Relaxed structures from a DFT study of C on Hf's site in HfSiO4 (I41/amd)

They can include metastable forms and reference structures, such as a clean host or a free molecule. Learned potentials proposed many of the starting structures, and made any amorphous part.

A periodic cell (CHf41O168Si42, charge -3, atomic moments summing to 0.6 μB), relaxed in r2SCAN:
252
Lattice="-13.1625 0 5.9708 -6.5812 -13.1625 0 3.2906 3.2906 14.927" pbc="T T T"
O -4.435 -8.23 0.248
Si -3.288 -4.951 0.753
O -6.543 -10.428 1.075
O -6.59 -12.853 1.256
O -9.871 -12.751 1.828
O -3.29 -6.176 1.829
O -3.299 -3.736 1.838
Si -6.572 -11.536 2.218
Si -6.568 -4.921 2.224
Hf -3.293 -1.648 2.247
O -1.227 -1.7 2.673
O -5.355 -1.607 2.676
O -5.209 -8.225 2.829
O -7.902 -8.227 2.885
O -11.953 -11.53 3.325
O -7.784 -11.509 3.328
O -7.783 -4.944 3.331
O -5.359 -4.933 3.341
Hf -9.863 -11.498 3.726
Si -6.548 -8.226 3.7
Hf -9.861 -4.964 3.729
Si -6.581 -1.638 3.739
Hf -3.299 -4.933 3.754
O -9.869 -2.873 4.15
O -9.924 -9.479 4.189
O -9.923 -6.979 4.191
O -3.199 -6.998 4.199
O -3.295 -2.865 4.16
O -3.278 -0.428 4.153
O -13.142 -9.439 4.811
O -6.536 -9.439 4.836
O -13.14 -7.017 4.815
O -6.537 -7.014 4.839
O -6.578 -2.859 4.814
O -6.582 -0.429 4.83
O -0.004 -0.435 4.809
Hf -13.157 -11.517 5.223
Hf -6.582 -11.493 5.207
Si -9.868 -8.23 5.209
Hf -6.573 -4.96 5.219
Hf -13.157 -4.94 5.225
Si -9.87 -1.662 5.23
Si -3.289 -1.641 5.232
O -17.641 -11.517 5.613
O -11.093 -11.536 5.647
O -8.651 -11.519 5.642
O -8.647 -4.932 5.649
O -15.219 -11.512 5.658
O -11.09 -4.92 5.654
O -4.493 -4.936 5.658
O -2.067 -4.919 5.666
O -15.196 -8.228 6.328
O -11.069 -8.229 6.326
O -8.65 -8.228 6.296
O -4.479 -8.224 6.323
O -11.08 -1.667 6.315
O -8.653 -1.65 6.307
O -4.506 -1.643 6.31
O -2.072 -1.646 6.31
Si -16.452 -11.505 6.72
Si -9.87 -11.519 6.714
Hf -13.117 -8.229 6.733
Hf -6.569 -8.223 6.688
Si -9.866 -4.935 6.722
Hf -13.167 -1.658 6.718
Hf -6.578 -1.652 6.718
Si -3.284 -4.932 6.753
O -13.146 -10.3 7.136
O -6.583 -10.297 7.134
O -13.15 -6.166 7.147
O -6.573 -6.152 7.14
O -13.161 -3.737 7.135
O -6.571 -3.718 7.136
O -6.584 0.426 7.141
O 0.006 0.43 7.129
O -16.457 -10.281 7.796
O -9.869 -10.304 7.796
O -9.867 -6.152 7.801
O -3.282 -6.155 7.821
O -9.861 -3.722 7.807
O -3.291 -3.709 7.82
O -9.877 0.437 7.798
O -3.29 0.428 7.789
Si -13.163 -11.517 8.214
Si -6.581 -11.515 8.206
Hf -9.849 -8.226 8.203
Hf -3.285 -8.219 8.239
Si -13.158 -4.944 8.22
Si -6.574 -4.935 8.216
Hf -9.876 -1.649 8.211
Hf -3.29 -1.649 8.23
Hf -16.465 -8.225 8.32
O -14.35 -8.231 8.639
O -11.922 -8.231 8.64
O -7.795 -8.215 8.609
O -5.361 -8.239 8.625
O -11.936 -1.69 8.645
O -7.803 -1.656 8.614
O -5.371 -1.632 8.626
O -1.211 -1.636 8.621
O -18.523 -11.524 9.301
O -14.384 -11.501 9.285
O -11.947 -11.516 9.292
O -14.376 -4.94 9.301
O -11.94 -4.939 9.296
O -7.792 -4.934 9.289
O -5.356 -4.932 9.289
O -1.218 1.636 9.281
O 1.215 1.654 9.287
Hf -16.463 -11.517 9.709
Si -13.142 -8.228 9.717
Si -6.584 -8.229 9.694
Hf -9.851 -4.938 9.715
Si -13.164 -1.658 9.708
Si -6.592 -1.639 9.701
Si 0.002 -1.634 9.701
Hf -3.287 1.64 9.7
Hf -3.304 -4.934 9.805
O -9.86 -9.445 10.116
O -9.863 -7.012 10.116
O -3.291 -7.035 10.141
O -9.864 -2.859 10.121
O -3.293 -2.833 10.138
O -9.867 -0.428 10.113
O -3.27 -0.417 10.079
O -16.367 -9.453 10.168
O -6.641 -9.459 10.752
O -13.149 -9.444 10.795
O -13.148 -7.01 10.795
O -6.575 -7.016 10.772
O -13.161 -2.868 10.799
O -6.58 -2.852 10.776
O -6.644 -0.407 10.754
O 0.024 -0.411 10.77
Si -3.3 -8.266 11.214
Si -16.416 -8.226 11.235
Si -9.862 -8.229 11.194
Hf -13.162 -4.935 11.205
Hf -6.515 -4.936 11.218
Si -9.869 -1.642 11.198
Si -3.302 -1.603 11.213
Hf -6.583 1.641 11.2
Hf -0.004 1.659 11.196
O -17.665 -11.524 11.609
O -15.236 -11.527 11.612
O -11.093 -4.935 11.604
O -8.659 -4.935 11.607
O -4.475 -4.935 11.588
O -4.509 1.644 11.61
O -2.081 1.633 11.607
O 2.074 1.654 11.611
O -2.046 -4.933 11.656
O -4.573 -8.435 12.189
O -2.048 -1.537 12.236
O -4.576 -1.431 12.186
O -15.208 -8.225 12.314
O -11.086 -8.227 12.266
O -8.653 -8.222 12.276
O -11.093 -1.635 12.267
O -8.66 -1.638 12.28
Hf -13.148 -8.225 12.705
Hf -6.563 -8.222 12.68
Si -9.875 -4.934 12.686
Hf -13.164 -1.637 12.688
Hf -6.565 -1.645 12.682
Hf -0.02 -1.615 12.684
Si -9.871 1.641 12.69
Si -3.294 1.639 12.697
Si -3.25 -4.933 12.846
O -13.161 -10.294 13.111
O -6.616 -10.309 13.094
O -6.593 -6.151 13.078
O -13.165 -6.147 13.113
O -13.164 -3.715 13.114
O -6.594 -3.717 13.079
O -6.613 0.444 13.092
O 0.016 0.436 13.102
O -3.514 -6.445 13.369
O -3.519 -3.421 13.367
O -16.449 -10.302 13.76
O -9.876 -10.282 13.751
O -9.916 -6.158 13.754
O -9.917 -3.707 13.751
O -9.879 0.428 13.771
O -3.287 0.452 13.802
Hf -9.864 -8.218 14.18
Hf -3.319 -8.191 14.232
Si -13.172 -4.931 14.192
Si -6.606 -4.935 14.182
Hf -9.872 -1.651 14.183
Hf -3.318 -1.68 14.236
Si -6.588 1.646 14.184
Si -0.005 1.65 14.185
O -5.402 -8.287 14.575
O -14.367 -8.229 14.608
O -11.942 -8.226 14.593
O -7.818 -8.223 14.606
O -11.948 -1.637 14.589
O -7.821 -1.646 14.606
O -5.404 -1.585 14.575
O -1.186 -1.646 14.571
C -2.33 -4.933 14.692
O -7.907 -4.933 15.162
O -14.386 -4.932 15.277
O -11.959 -4.933 15.27
O -5.473 -4.938 15.294
O -7.804 1.644 15.263
O -5.374 1.65 15.263
O 1.209 1.63 15.265
O -1.215 1.651 15.268
Si -13.152 -8.232 15.681
Si -6.592 -8.239 15.675
Hf -9.862 -4.934 15.687
Si -6.594 -1.636 15.674
Hf -9.875 1.651 15.675
Hf -3.293 1.653 15.674
O -3.249 -2.737 16.006
O -16.428 -9.455 16.054
O -9.878 -9.435 16.087
O -9.892 -7.01 16.093
O -9.893 -2.851 16.087
O -9.879 -0.422 16.095
O -3.297 -0.316 16.184
O -13.135 -9.455 16.75
O -13.166 -2.85 16.749
O -13.157 -7.016 16.756
O -6.6 -7.04 16.767
O -6.599 -2.835 16.766
O -6.588 -0.416 16.753
Hf -13.18 -4.933 17.142
Hf -6.439 -4.938 17.087
Si -9.878 -8.226 17.171
Si -9.878 -1.64 17.173
Hf -6.579 1.636 17.174
O -11.083 -4.932 17.599
O -8.631 -4.934 17.551
O -8.657 1.649 17.588
O -4.516 1.685 17.602
O -15.209 -8.331 18.209
O -11.091 -8.236 18.255
O -11.094 -1.642 18.252
O -8.661 -1.64 18.251
Si -9.826 -4.936 18.642
Hf -13.181 -8.259 18.658
Si -9.875 1.652 18.67
O -13.097 -6.169 19.062
O -13.098 -3.704 19.061
O -6.576 2.848 19.082
O -9.876 0.413 19.728
O -9.868 2.838 19.775
Si -12.964 -4.937 20.069
O -11.928 -1.655 20.587

A periodic cell (CHf41O168Si42, charge -1, atomic moments summing to 0.7 μB), relaxed in r2SCAN:
252
Lattice="-13.1625 0 5.9708 -6.5812 -13.1625 0 3.2906 3.2906 14.927" pbc="T T T"
O -4.682 -8.593 0.296
Si -3.305 -4.945 0.762
O -6.295 -10.22 0.976
O -6.567 -12.635 1.133
O -9.842 -12.732 1.813
O -3.349 -6.173 1.831
O -3.287 -3.724 1.842
Si -6.509 -11.406 2.201
Si -6.591 -4.906 2.242
Hf -3.3 -1.636 2.245
O -1.21 -1.619 2.644
O -5.356 -1.598 2.675
O -5.248 -8.256 2.852
O -7.913 -8.249 2.87
O -7.763 -11.359 3.222
O -11.945 -11.519 3.328
O -7.806 -4.921 3.346
O -5.378 -4.906 3.352
Hf -9.867 -11.478 3.711
Si -6.583 -8.205 3.725
Hf -9.878 -4.959 3.737
Hf -3.321 -4.927 3.749
Si -6.582 -1.629 3.741
O -3.287 -2.844 4.15
O -3.269 -0.409 4.143
O -9.949 -9.466 4.186
O -9.941 -6.981 4.191
O -3.228 -6.994 4.189
O -9.88 -2.871 4.152
O -13.2 -9.441 4.824
O -13.199 -7.025 4.831
O -6.574 -6.994 4.849
O -6.585 -2.844 4.823
O -6.584 -0.419 4.831
O -0.009 -0.381 4.792
O -6.566 -9.419 4.861
Hf -13.146 -11.516 5.232
Hf -6.572 -11.459 5.225
Si -9.911 -8.225 5.223
Hf -13.177 -4.955 5.229
Hf -6.596 -4.939 5.226
Si -9.878 -1.66 5.231
Si -3.286 -1.624 5.226
O -17.643 -11.553 5.61
O -15.223 -11.523 5.636
O -11.085 -11.529 5.647
O -8.643 -11.511 5.611
O -11.114 -4.924 5.659
O -8.668 -4.927 5.658
O -4.511 -4.92 5.652
O -2.079 -4.908 5.655
O -15.394 -8.228 6.34
O -11.125 -8.227 6.324
O -8.688 -8.221 6.31
O -4.496 -8.223 6.319
O -11.101 -1.647 6.307
O -8.664 -1.65 6.312
O -4.503 -1.63 6.307
O -2.072 -1.634 6.31
Si -16.436 -11.531 6.717
Si -9.855 -11.515 6.705
Hf -13.199 -8.227 6.721
Hf -6.597 -8.21 6.699
Si -9.889 -4.934 6.726
Si -3.297 -4.921 6.731
Hf -13.165 -1.664 6.746
Hf -6.579 -1.646 6.72
O -13.172 -10.297 7.137
O -6.583 -10.296 7.141
O -13.188 -6.154 7.141
O -13.179 -3.713 7.146
O -6.581 -3.71 7.147
O -6.578 0.431 7.14
O -0.001 0.437 7.134
O -6.584 -6.144 7.155
O -16.437 -10.322 7.812
O -9.859 -10.304 7.791
O -9.888 -6.148 7.808
O -3.297 -6.142 7.806
O -9.887 -3.717 7.808
O -3.3 -3.709 7.818
O -9.865 0.417 7.795
O -3.268 0.432 7.788
Si -13.154 -11.515 8.216
Si -6.581 -11.513 8.216
Hf -9.884 -8.226 8.2
Hf -3.298 -8.226 8.206
Si -13.183 -4.936 8.219
Si -6.585 -4.926 8.228
Hf -9.867 -1.65 8.218
Hf -3.294 -1.638 8.224
Hf -16.502 -8.237 8.305
O -14.384 -8.227 8.619
O -11.959 -8.227 8.627
O -7.808 -8.227 8.624
O -5.369 -8.226 8.625
O -1.222 -1.651 8.637
O -11.954 -1.617 8.619
O -7.801 -1.645 8.627
O -5.367 -1.639 8.627
O -14.368 -11.519 9.297
O -11.937 -11.51 9.29
O -18.491 -11.443 9.267
O -14.397 -4.931 9.299
O -11.963 -4.93 9.292
O -7.807 -4.927 9.303
O -5.37 -4.928 9.317
O -1.214 1.647 9.298
O 1.216 1.65 9.296
Hf -16.424 -11.514 9.711
Si -13.173 -8.224 9.706
Si -6.589 -8.227 9.697
Hf -9.883 -4.937 9.708
Hf -3.3 -4.939 9.714
Si -13.166 -1.612 9.708
Si -6.584 -1.642 9.708
Si -0.005 -1.649 9.718
Hf -3.287 1.643 9.703
O -9.878 -9.446 10.113
O -9.883 -7.011 10.117
O -3.288 -7.022 10.099
O -9.887 -2.855 10.119
O -9.874 -0.424 10.116
O -3.299 -0.429 10.095
O -16.37 -9.452 10.162
O -3.304 -2.869 10.158
O -13.17 -9.441 10.788
O -6.578 -9.44 10.786
O -13.175 -7.006 10.785
O -6.589 -7.013 10.782
O -6.582 -2.861 10.782
O -13.168 -2.834 10.781
O -6.602 -0.419 10.776
O 0.015 -0.423 10.783
Si -16.436 -8.221 11.222
Si -9.88 -8.23 11.192
Si -3.289 -8.229 11.176
Hf -13.178 -4.926 11.194
Hf -6.598 -4.933 11.223
Si -9.878 -1.639 11.201
Si -3.3 -1.622 11.217
Hf -6.573 1.642 11.206
Hf -0.004 1.643 11.201
O -17.665 -11.517 11.606
O -15.232 -11.531 11.619
O -2.082 -5.001 11.594
O -11.108 -4.933 11.597
O -8.68 -4.933 11.612
O -4.502 1.637 11.613
O -2.073 1.642 11.616
O 2.073 1.635 11.613
O -4.511 -5.044 11.664
O -4.544 -1.57 12.249
O -2.052 -1.552 12.242
O -15.229 -8.22 12.31
O -11.095 -8.231 12.271
O -8.661 -8.226 12.269
O -4.487 -8.202 12.285
O -11.103 -1.624 12.27
O -8.665 -1.644 12.279
Hf -13.16 -8.224 12.692
Hf -6.601 -8.205 12.679
Si -9.901 -4.935 12.691
Si -3.275 -4.838 12.692
Hf -13.168 -1.63 12.696
Hf -6.573 -1.646 12.697
Hf -0.04 -1.639 12.713
Si -9.872 1.64 12.692
Si -3.289 1.634 12.702
O -13.162 -10.297 13.105
O -6.562 -10.286 13.109
O -6.628 -6.15 13.088
O -13.171 -6.147 13.102
O -13.168 -3.711 13.1
O -6.595 -3.724 13.086
O -6.595 0.44 13.101
O 0.015 0.443 13.103
O -3.256 -3.546 13.558
O -16.455 -10.305 13.769
O -9.871 -10.286 13.755
O -9.919 -6.162 13.753
O -9.932 -3.708 13.752
O -9.883 0.427 13.775
O -3.292 0.444 13.803
O -3.084 -6.095 13.861
Hf -3.277 -8.355 14.11
Hf -9.87 -8.221 14.181
Si -13.173 -4.929 14.178
Si -6.623 -4.934 14.197
Hf -9.881 -1.655 14.184
Si -6.586 1.649 14.186
Si 0.008 1.656 14.186
Hf -3.306 -1.688 14.275
O -14.382 -8.238 14.602
O -11.947 -8.237 14.591
O -7.774 -8.229 14.579
O -5.321 -8.188 14.604
O -11.959 -1.645 14.597
O -7.826 -1.647 14.606
O -5.404 -1.612 14.585
O -1.203 -1.59 14.588
C -2.687 -5.77 15.172
O -7.915 -4.911 15.181
O -5.477 -4.974 15.296
O -14.393 -4.93 15.255
O -11.969 -4.934 15.269
O -7.806 1.647 15.262
O -5.374 1.661 15.269
O -1.203 1.661 15.27
O 1.231 1.651 15.261
Si -13.161 -8.238 15.67
Si -6.562 -8.216 15.668
Hf -9.879 -4.93 15.687
Si -6.601 -1.642 15.679
Hf -9.874 1.634 15.67
Hf -3.291 1.657 15.672
O -3.275 -2.736 16.044
O -16.465 -9.456 16.09
O -9.858 -9.428 16.08
O -9.88 -7.008 16.086
O -9.908 -2.855 16.089
O -9.891 -0.428 16.1
O -3.307 -0.313 16.183
O -13.161 -7.021 16.744
O -13.163 -9.45 16.757
O -6.629 -7.022 16.761
O -13.171 -2.866 16.773
O -6.613 -2.839 16.773
O -6.595 -0.418 16.754
Hf -13.173 -4.945 17.15
Hf -6.474 -4.927 17.112
Si -9.861 -8.221 17.165
Si -9.897 -1.649 17.178
Hf -6.572 1.629 17.171
O -11.121 -4.928 17.606
O -8.672 -4.933 17.57
O -8.655 1.628 17.585
O -4.517 1.694 17.602
O -15.24 -8.251 18.238
O -11.08 -8.233 18.244
O -11.113 -1.657 18.261
O -8.683 -1.645 18.259
Hf -13.135 -8.262 18.644
Si -9.874 -4.94 18.654
Si -9.872 1.594 18.652
O -13.171 -6.197 19.042
O -13.299 -3.754 19.122
O -6.589 2.849 19.079
O -9.871 2.817 19.738
O -9.883 0.408 19.754
Si -13.241 -5.014 20.131
O -11.951 -1.668 20.587

A periodic cell (CHf41O168Si42, charge -2), relaxed in r2SCAN with forces of up to 0.33 eV/Å left:
252
Lattice="-13.1625 0 5.9708 -6.5812 -13.1625 0 3.2906 3.2906 14.927" pbc="T T T"
O -4.377 -8.282 0.396
Si -3.285 -4.925 0.751
O -6.583 -12.625 1.12
C -6.57 -8.909 1.139
O -6.575 -10.143 1.305
O -9.85 -12.736 1.817
O -3.274 -6.126 1.845
O -3.287 -3.701 1.826
Si -6.581 -4.893 2.243
Hf -3.3 -1.637 2.247
Si -6.581 -11.576 2.32
O -1.208 -1.602 2.645
O -5.352 -1.584 2.678
O -5.279 -8.315 2.844
O -7.889 -8.31 2.853
O -11.96 -11.535 3.322
O -7.81 -11.493 3.33
O -7.794 -4.916 3.352
O -5.367 -4.913 3.351
Hf -9.905 -11.497 3.74
Hf -9.863 -4.944 3.735
Hf -3.303 -4.939 3.74
Si -6.581 -1.619 3.738
Si -6.582 -8.227 3.767
O -9.873 -2.853 4.148
O -3.28 -2.849 4.148
O -9.933 -9.469 4.189
O -9.896 -6.99 4.176
O -3.27 -6.989 4.172
O -3.279 -0.415 4.154
O -13.123 -9.45 4.799
O -13.114 -7.006 4.798
O -6.578 -7.002 4.85
O -6.58 -2.839 4.817
O -6.588 -0.413 4.832
O -0.003 -0.404 4.813
O -6.579 -9.445 4.883
Hf -13.169 -11.505 5.232
Si -9.877 -8.225 5.224
Hf -13.16 -4.949 5.221
Hf -6.581 -4.931 5.221
Si -9.876 -1.639 5.225
Si -3.286 -1.635 5.229
Hf -6.584 -11.489 5.283
O -17.699 -11.484 5.642
O -15.252 -11.514 5.633
O -11.092 -4.916 5.647
O -2.071 -4.919 5.648
O -11.098 -11.535 5.651
O -8.657 -11.516 5.653
O -8.656 -4.924 5.655
O -4.507 -4.92 5.653
O -15.135 -8.213 6.234
O -11.079 -8.217 6.328
O -8.659 -8.226 6.31
O -4.499 -8.228 6.308
O -11.095 -1.638 6.305
O -8.661 -1.639 6.308
O -4.504 -1.636 6.308
O -2.069 -1.638 6.31
Si -16.468 -11.512 6.713
Si -9.877 -11.519 6.725
Hf -13.154 -8.217 6.721
Hf -6.583 -8.214 6.72
Si -9.876 -4.928 6.724
Si -3.289 -4.928 6.728
Hf -13.164 -1.643 6.713
Hf -6.579 -1.642 6.717
O -13.157 -10.302 7.132
O -13.15 -6.134 7.131
O -6.583 -6.145 7.145
O -13.162 -3.693 7.143
O -6.586 -3.709 7.135
O -6.588 0.431 7.14
O 0 0.431 7.143
O -6.583 -10.303 7.162
O -16.43 -10.325 7.82
O -9.875 -10.303 7.804
O -9.877 -6.144 7.805
O -3.291 -6.149 7.799
O -9.88 -3.71 7.803
O -3.289 -3.711 7.806
O -9.887 0.423 7.784
O -3.291 0.428 7.803
Si -13.154 -11.514 8.214
Hf -16.519 -8.217 8.159
Hf -9.878 -8.225 8.206
Hf -3.291 -8.226 8.189
Si -13.163 -4.921 8.211
Si -6.584 -4.926 8.216
Hf -9.867 -1.64 8.212
Hf -3.291 -1.648 8.228
Si 0 1.64 8.232
O -14.385 -8.223 8.606
O -11.946 -8.225 8.64
O -7.804 -8.224 8.623
O -5.368 -8.233 8.623
O -11.952 -1.601 8.618
O -7.801 -1.642 8.623
O -5.369 -1.639 8.624
O -1.212 -1.642 8.626
O -18.514 -11.501 9.3
O -14.367 -11.522 9.294
O -11.94 -11.512 9.293
O -14.375 -4.918 9.295
O -11.947 -4.924 9.29
O -7.803 -4.927 9.293
O -5.366 -4.927 9.288
O -1.218 1.634 9.303
O 1.22 1.64 9.299
Hf -16.42 -11.497 9.707
Si -13.185 -8.226 9.696
Si -6.587 -8.233 9.699
Hf -9.869 -4.935 9.709
Hf -3.292 -4.936 9.735
Si -13.164 -1.622 9.707
Si -6.584 -1.642 9.705
Si 0.006 -1.644 9.706
Hf -3.288 1.636 9.717
O -9.869 -9.449 10.119
O -9.873 -7.012 10.118
O -3.293 -7.034 10.097
O -9.881 -2.853 10.115
O -3.29 -2.856 10.124
O -9.864 -0.423 10.112
O -3.291 -0.431 10.105
O -16.394 -9.468 10.156
O -6.602 -9.453 10.774
O -13.173 -9.442 10.781
O -13.174 -7.008 10.779
O -6.584 -7.017 10.777
O -6.589 -2.86 10.777
O -13.161 -2.845 10.776
O -6.598 -0.42 10.773
O 0.023 -0.422 10.776
Si -3.293 -8.261 11.151
Si -16.445 -8.224 11.19
Si -9.876 -8.231 11.193
Hf -13.17 -4.934 11.191
Hf -6.563 -4.932 11.207
Si -9.868 -1.637 11.196
Si -3.289 -1.638 11.212
Hf -6.571 1.642 11.203
Hf -0.001 1.638 11.208
O -17.668 -11.53 11.615
O -15.228 -11.539 11.612
O -4.506 -4.975 11.587
O -2.075 -4.976 11.584
O -11.098 -4.936 11.597
O -8.668 -4.934 11.608
O -4.501 1.629 11.615
O -2.073 1.627 11.619
O 2.08 1.639 11.607
O -4.52 -8.32 12.219
O -4.538 -1.593 12.236
O -2.041 -1.591 12.236
O -15.233 -8.217 12.284
O -11.094 -8.233 12.268
O -8.659 -8.228 12.273
O -11.093 -1.629 12.266
O -8.657 -1.645 12.278
Hf -13.165 -8.223 12.682
Hf -6.592 -8.214 12.674
Si -3.289 -4.962 12.715
Si -9.887 -4.94 12.686
Hf -6.558 -1.652 12.694
Hf -0.02 -1.652 12.698
Hf -13.162 -1.645 12.695
Si -9.866 1.634 12.686
Si -3.288 1.609 12.708
O -13.159 -10.299 13.1
O -6.577 -10.291 13.105
O -6.604 -6.155 13.08
O -13.163 -6.149 13.098
O -13.159 -3.716 13.098
O -6.584 -3.728 13.09
O -6.589 0.436 13.098
O 0.021 0.441 13.102
O -3.287 -3.618 13.546
O -3.291 -6.306 13.589
O -9.918 -3.713 13.75
O -16.448 -10.309 13.753
O -9.87 -10.3 13.751
O -9.909 -6.166 13.751
O -9.872 0.421 13.769
O -3.289 0.415 13.802
Hf -3.293 -8.235 14.038
Hf -9.872 -8.229 14.179
Si -13.167 -4.934 14.18
Si -6.616 -4.945 14.189
Hf -9.867 -1.659 14.182
Si -6.58 1.647 14.181
Si 0.008 1.653 14.184
Hf -3.288 -1.784 14.255
O -14.376 -8.233 14.589
O -11.946 -8.228 14.585
O -7.783 -8.227 14.586
O -5.339 -8.195 14.595
O -11.947 -1.642 14.588
O -7.81 -1.646 14.605
O -5.389 -1.622 14.579
O -1.188 -1.616 14.581
O -14.387 -4.932 15.25
O -7.905 -4.923 15.183
O -5.497 -4.988 15.321
O -11.959 -4.938 15.264
O -7.8 1.644 15.255
O -5.37 1.66 15.264
O -1.202 1.663 15.268
O 1.231 1.658 15.257
Si -13.16 -8.231 15.667
Si -6.568 -8.222 15.669
Hf -9.883 -4.936 15.682
Si -6.582 -1.639 15.676
Hf -9.867 1.631 15.663
Hf -3.288 1.644 15.666
O -16.452 -9.467 16.043
O -9.872 -9.433 16.075
O -9.88 -7.013 16.085
O -9.887 -2.857 16.085
O -3.289 -2.73 16.058
O -9.877 -0.431 16.089
O -3.289 -0.298 16.204
O -13.151 -9.446 16.746
O -13.163 -7.016 16.746
O -13.155 -2.862 16.749
O -6.607 -7.034 16.775
O -6.597 -2.838 16.77
O -6.574 -0.415 16.751
Hf -6.516 -4.928 17.114
Si -9.879 -8.228 17.162
Hf -13.178 -4.934 17.178
Si -9.876 -1.647 17.17
Hf -6.57 1.646 17.168
O -11.083 -4.936 17.592
O -8.644 -4.936 17.554
O -8.652 1.635 17.575
O -4.518 1.703 17.604
O -15.23 -8.317 18.191
O -11.093 -8.227 18.245
O -8.657 -1.631 18.245
O -11.089 -1.648 18.252
Hf -13.159 -8.214 18.645
Si -9.842 -4.938 18.648
Si -9.866 1.624 18.653
O -13.144 -6.157 19.054
O -13.163 -3.726 19.065
O -6.596 2.875 19.082
O -9.868 0.421 19.745
O -9.866 2.838 19.735
Si -13.131 -4.945 20.16
O -11.928 -1.644 20.579
